[DFT (r2SCAN)] Sn3Zn in P63/mmc: volume = 24.5 Å³/atom
[DFT (PBEsol)] AsNb3P2 in Cm, Cm ordering, 42% unlike pairs: DOS near E_F (about ±0.4 eV) = 0.271 states/eV per atom, E_rel (reference: Cm ordering, 50% unlike pairs) = 0.099 meV per atom
[DFT (PBE)] CMnOSi in Cm, (001) biaxial strain, ε = +1.5%: harmonic average of the effective mass of holes over crystal directions = 1.241 m0, highest spin moment of any atom = 4.097 μ_B, elastic strain energy = 4.950 meV per atom, mean in-plane stress (negative in compression) = 4.734 GPa
[DFT (PBE)] HfN2Zr in C2/m: DOS near E_F (about ±0.2 eV) = 0.317 states/eV per atom
[DFT (PBEsol)] ZrVSe4 in Pc, -0.8% biaxial strain in the (001) plane: lattice constant a = 6.189 Å, lattice parameter b = 6.275 Å, cell length c = 6.595 Å, calculated density = 6.019 g/cc, mean nearest-neighbour distance = 2.515 Å, d_min(Zr–first shell) = 2.538 Å
[DFT (PBEsol)] sodium iodide in Fm-3m, [111] axis strained uniaxially by -3%: electron band mass = 0.26 m0
[MACE-MPA-0 (machine-learned potential)] Cd3SSeTe in P3m1: B_0 = 39 GPa
[DFT-LDA] LiNaNbO6Ta in R3: elastic Debye temperature θ_D = 525.8 K
[DFT (PBEsol)] FMnN in Pmn21, [001] axis strained uniaxially by +2%: distance from F to its farthest first-shell neighbor = 2.185 Å, average transverse strain = -0.427 %
[PET-OMat-S+D3(BJ) (machine-learned potential)] S3Se4TeW4 in P3m1, at 2 gigapascals: volume = 18.9 Å³/atom
[PBE+D3(BJ)] GaInSe2 in P63mc: electron band mass = 0.08 m0
[PW91] Ba2O9SrTi3 in Cmmm, at 5 gigapascals (remark: doubtful): harmonic average of the effective mass of holes over crystal directions = 1.129 m0
[DFT-LDA] tetragonal silicon(IV) sulfide in I-42d (remark: without LO-TO splitting): highest optical phonon frequency at Γ = 545 1/cm [experimental value: SiS2 (bulk chain structure of edge-sharing tetrahedra, Ibam): highest zone-centre phonon 630 cm⁻¹ (Raman)]
[DFT (PBE)] BaPd2PSb in P4mm, +1% biaxial strain in the (001) plane: lattice constant a = 4.452 Å, cell length c = 6.080 Å, calculated density = 6.930 g/cc, mean nearest-neighbour distance = 2.711 Å, d_min(Sb–first shell) = 2.693 Å, distance from Sb to its farthest first-shell neighbor = 2.765 Å
[PET-MAD-S 1.6 (machine-learned potential)] Al3As2Sb in I-4m2: frequency of the lowest Γ-point optical mode (negative values denote imaginary frequencies) = 75.12 1/cm
[DFT (PBE)] AgCl5Na4 in Immm, [010] axis strained uniaxially by -0.5% (remark: doubtful): harmonic average of the effective mass of holes over crystal directions = 1.579 m0